When Zr2CrB2 (#127) (ferromagnetic configuration) is calculated with DFT (PBEsol), the DOS within ~0.2 eV of EF is 0.718 states/eV per atom and the largest local magnetic moment (spin contribution) is 0.000 Bohr magnetons.
When CaTiAsBr (Pmm2) (on the lattice of CaTiAsI) is calculated with revPBE, the net magnetic moment μ is 0.50 μB/atom.
We ran PBE0 on 2H-gallium antimonide and found that its calculated bandgap energy is 0.98 eV. As measured, GaSb (P63mc) has a band gap of 0.84 eV (nanostructure, monochromated valence EELS onset).
We ran DFT (PBEsol) on Mg3CdS4 (#215) (biaxial ε∥ = -4.5%, (111) plane) (remark: without LO-TO splitting) and found that its highest optical phonon frequency at Γ is 377 cm^-1.
We ran GW (G0W0 from PBE) on zinc blende ZnS (uniaxially strained by +2.4% along [111], zero transverse strain) and found that its calculated minimum direct band gap is 3.164 eV. Measurements on unstrained ZnS (sphalerite, F-43m) find a band gap of 3.6 eV (at Γ).
When TiHf2NbO8 (#35) is calculated with SevenNet-l3i5 (machine-learned potential), the enthalpy of formation is -3.09 eV/atom.
We ran DFT (PBEsol) on CsInCl4 (P42/nmc) (at 4 GPa) and found that its calculated minimum direct band gap is 3.522 eV.
When CsNaF2 (#123) is calculated with PET-MAD-S 1.6 (machine-learned potential) (remark: without LO-TO splitting), the highest optical phonon frequency at Γ is 273 cm^-1.